First-principles data

PtAgO2 [#10] by r2SCAN -> bulk modulus 141 GPa
RbSbS2 [#2], neutral vacancy on the rubidium sublattice (site 1 of 2), 32-atom cell by MN15 (remark: doubtful) -> calculated widest gap near the Fermi level 2.271 eV
trirutile-type NiSb2O6, (100) surface plane, 4.7 Å film by PBEsol -> ionization energy 6.71 eV
BaIn4Ge2 [#136], (001) surface plane, 8.9 Å film by HSE06 -> calculated band gap 0.00 eV
Pb4Cd3SnSe8 [Pm], neutral Li interstitial, 32-atom cell by PBEsol -> calculated gap between filled and empty levels 0.000 eV, calculated widest gap near the Fermi level 0.267 eV
hexagonal LaBr3 by HSE06 -> calculated band gap 4.67 eV; vs experiment: band gap = 5.9 eV
FrMnBr3 [#194] by r2SCAN (remark: not the ground state) -> bulk modulus 15 GPa
TaW8 [#139], neutral tantalum antisite on the tungsten site (next to 8 W), 27-atom cell, Ta-rich by LDA (remark: doubtful: it includes the strain energy of another functional's geometry) -> formation energy -0.53 eV
FeCo5Pd [#160] by r2SCAN -> net magnetic moment 1.73 μB/atom
Ca4IrO6 [#167], substitutional bismuth on the iridium site, 1 in 4 by TASK -> net spin moment of the cell 2 μB, largest spin moment on one atom 0.698 μB
Li3Al2GaS6 [#8] by r2SCAN0 -> volume 17.2 Å³/atom
Ni2Au2In [#15], substitutional tin on the indium site, 1 in 6 by r2SCAN -> density of states within about 0.4 eV of the Fermi level 0.614 states/eV per atom
ordered Hf0.5Zr0.5Se1.5Te0.5 [#12] by HSE06+D3 -> calculated smallest direct gap 0.386 eV
Sn4SeTe3 [Cmmm], neutral Se vacancy, 32-atom cell, from the pure elements by HSE06 (remark: doubtful: it includes the strain energy of another functional's geometry) -> formation energy 2.42 eV
ordered Hf0.6Zr0.4SSe [#8] by TASK (remark: doubtful) -> mean electron effective mass 0.61 m_e
BaMgO2 [#62], (001) surface plane, 12.0 Å film by HISS+SOC -> electron affinity 1.36 eV